Computed values

compound	symmetry	theory	volume [Å³ per atom]	expt.
trigonal Ca6 I10 Pt1	P-3m1	r²SCAN	40.1	-
monoclinic Cr1 Ni1 Si2	P2_1	GGA-PBE	11.8	-
cubic F3 Hg1 Mo1	Pm-3m	r2SCAN+U	15.3	-
orthorhombic Cu1 Nb2 Se4	Pnnm	r2SCAN+rVV10	19.3	-
Co2CrAsO6	R3	r2SCAN+U	9.7	-
K2CuVSe4	Fddd	GGA-PBE	28.7	volume 27.39 Å³/atom (293 K, diffraction)
RbNaSiF6	F-43m	GGA-PBE	15.6	-
triclinic K4 O4 Pb1	P-1	GGA-PBE	21.9	volume 20.79 Å³/atom (diffraction)
cubic barium hexafluorozirconate	Fm-3m	GGA-PBE	25.0	BaZrF6 (Cmme): volume 15.02 Å³/atom (293 K, diffraction)
SrCeN2	I41/amd	r²SCAN	17.3	SrCeN2 (R-3m): volume 17.00 Å³/atom (diffraction)
orthorhombic Ba1 Nb1 S3	Pma2	r²SCAN	24.8	-
orthorhombic Ag1 Ca4 P1 Se2	Cmmm	r²SCAN	26.9	-
monoclinic Mn1 Na2 Sn1 Te4	C2	r2SCAN+rVV10	32.5	-
tetragonal Fe3 N4 Th1	I-42m	r²SCAN	11.6	-
hexagonal cesium manganese tribromide	P6_3/mmc	r2SCAN+U+rVV10	32.1	volume 32.76 Å³/atom (diffraction)
LiCuFeF6	P42nm	GGA-PBEsol	10.9	-
Ti5Rh6Sn6	R-3m	r²SCAN	18.9	-
Cr2(CN2)3	C2/m	r2SCAN+rVV10	10.9	-
BiCoF6	P2/c	r2SCAN+U	12.8	-
triclinic Bi1 I4 Na1 O12	P1	GGA-PBE	17.3	Bi1 I4 Na1 O12 (Cc): volume 15.65 Å³/atom (273 K, diffraction)
LiTl2ScCl6	Fm-3m	r2SCAN+rVV10	24.4	-
Mg13Ni2Pb2	I4/mmm	r²SCAN	21.2	-
monoclinic F6 Na2 U1	C2/m	r2SCAN+U	24.3	F6 Na2 U1 (P3): volume 13.01 Å³/atom (diffraction)
BiSb3O8	C2	r2SCAN+rVV10	12.7	-